First-principles data

formula; space group; method; remark; result; experiment
Cs2NaInF6; Fm-3m; PBEsol; -; volume per atom 17.4 Å3/atom; volume 17.65 Å³/atom (diffraction)
MnP-type nickel monosilicide; -; r2SCAN; -; near-Fermi-level density of states (DOS, window half-width ≈ 0.2 eV) 0.241 states/eV per atom; -
alpha-zirconium; -; PBEsol; -; intrinsic resistivity at 300 K 50.2 μΩ·cm; resistivity 41.7 μΩ cm (hexagonal)
TiN (titanium nitride); -; PET-MAD-S 1.6 (machine-learned potential); -; formation energy per atom -1.99 eV/atom; formation enthalpy -336 kJ/mol (NaCl type, 298 K)
D019 Ni3Zr; -; PBEsol; -; volume per atom 12.6 Å3/atom; volume 13.13 Å³/atom (diffraction)
Be; P63/mmc; r2SCAN; doubtful; intrinsic resistivity at 300 K 3.1 μΩ·cm; resistivity 4 μΩ cm (α hcp, 293 K)
In3P2As; #119; GFN1-xTB (tight binding); -; "elastic stiffness coefficient c44 26.27 GPa; polycrystalline Poisson's ratio ν (Hill average) 0.349; calculated Vickers hardness (empirical relation) 3.170 GPa; polycrystalline P-wave velocity 4.284 km s⁻¹; S-wave velocity of the polycrystalline material 2.064 km s⁻¹; elastic Debye temperature θD 230.2 K"; -
rock-salt calcium selenide; -; GW (G₀W₀@PBE); -; computed minimum vertical band gap 4.620 eV; smallest direct gap 4.9 eV (NaCl type, single crystal, 2 K, direct gap at X point)